Static dielectric constant: calculated and measured

TbFeO3 (Pnma). Calculations give 28.9 with PBE+U, 56 with DFT (PBEsol), 46.1 with revPBE+D3, 26.9 with r2SCAN+rVV10, with HSE06's ε∞, 27.3 with r2SCAN+D3, with HSE06's ε∞, 53.2 with DFT (PBE), 25.6 with HSE06 hybrid DFT and 25.6 with PBE0. Experiment gives 20.5 (orthorhombic perovskite, single crystal, along a, 300 K, infrared reflectivity fit), 21.7 (orthorhombic perovskite, single crystal, along c, 300 K, infrared reflectivity fit) and 22.6 (orthorhombic perovskite, single crystal, along b, 300 K, infrared reflectivity fit).

hematite (Fe2O3). Calculations give 21.3 with r2SCAN+U, with HSE06's ε∞ and 26.5 with PBEsol+U. In the lab it is 25 (hematite, mineral).

beta-Pb3V2O8. Calculations give 46.6 with r2SCAN meta-GGA. In the lab it is 30 (ceramic, 298 K, approximate value).

Ca4YO(BO3)3 (Cm). Calculations give 10.2 with r2SCAN meta-GGA. Measurements give 12 (single crystal, 298 K, 22 component).

ordered chalcopyrite ZnSnP2. Calculations give 12.8 with r2SCAN meta-GGA, 12.6 with r2SCAN+D3, 11.9 with HSE06 hybrid DFT, 11.6 with PBE0, 14.7 with DFT (PBEsol), 12.7 with r2SCAN+D4, 15 with DFT (PBE) and 12 with r2SCANh. Experiment gives 10 (chalcopyrite, 300 K).

BaCuB2O5 (C2). Calculations give 7.51 with r2SCAN+U, with HSE06's ε∞, 8.05 with PBE0, 9.27 with DFT (PBEsol), 9.79 with DFT (PBE), 8.92 with DFT-LDA, 8.15 with HSE06 hybrid DFT, 7.24 with r2SCAN+rVV10, with HSE06's ε∞ and 7.73 with HSEsol. Measurements give 7.3 (ceramic, microwave frequency).

Sr3MgTa2O9 (P-3m1). Calculations give 42.1 with r2SCAN meta-GGA. Experiment gives 22 (ceramic, at microwave frequency).

BaBr2·2H2O (C2/c). Calculations give 8.56 with r2SCAN meta-GGA. In the lab it is 10.95 (291 K, at 63 MHz, powder value converted to compact solid, high-frequency powder measurement).

rock-salt RbCl (Fm-3m). Calculations give 5.37 with HSE06 hybrid DFT, 4.823 with r2SCAN meta-GGA, 5.36 with PBE0, 5.309 with DFT (PBEsol), 4.833 with DFT-LDA, 5.14 with PBE+D3, 4.57 with r2SCAN and r2SCAN+rVV10 and 5.68 with DFT (PBE). Measurements give 5 (at 2 MHz), 5.1, 4.92 (NaCl type) and 4.95 (B1, at 0.86 MHz, relative to benzene at 20 C).

PbFCl-type BaIF. Calculations give 8.71 with r2SCAN and r2SCAN+rVV10, 9.748 with DFT (PBEsol), 9.197 with r2SCAN meta-GGA and 10.36 with DFT (PBE). In the lab it is 8.8.

ZrO2 (P42/nmc). Calculations give 49.98 with DFT (PBEsol), 92.17 with DFT (PBE), 37.6 with HSE06+D3, 39.93 with DFT-LDA, 53.2 with r2SCAN+D4, 53.2 with HSE06 hybrid DFT, 55.87 with r2SCAN meta-GGA and 51.1 with PBE0. Measurements give 26 (tetragonal, ceramic, 298 K, at 100 kHz).

scheelite-type SrMoO4 (I41/a). Calculations give 9.58 with HSE06 hybrid DFT, 9.15 with r2SCAN+D3, 10.3 with BLYP, 9.5 with PBE0, 9.3 with HSEsol, 9.04 with r2SCANh, 9.23 with r2SCAN meta-GGA and 9.99 with DFT (PBEsol). In the lab it is 9.49 (ceramic, microwave frequency).

NaCaVO4 (Cmcm). Calculations give 12.9 with r2SCAN meta-GGA and 13.2 with DFT (PBEsol). In the lab it is 9.9 (polycrystal, 94.6% dense, Hakki-Coleman resonator).

NdBO3 (Pnma). Calculations give 13.5 with r2SCAN meta-GGA. Measurements give 11 (ceramic, at microwave frequency).

dolomite-type BaTi(BO3)2 (R-3). Calculations give 16 with r2SCANh, 16.3 with r2SCAN+rVV10, 16.5 with HSE06 hybrid DFT, 16.7 with r2SCAN meta-GGA, 18.14 with DFT (PBEsol) and 18.67 with DFT (PBE). Experiment gives 11.5 (ceramic, microwave frequency).

Mg2Al4Si5O18 (Cccm). Calculations give 4.69 with r2SCAN meta-GGA. Measurements give 5 (cordierite, ceramic), 4.5 (cordierite, ceramic, approximate, microwave frequency) and 4.9 (cordierite, 298 K, at 1 MHz).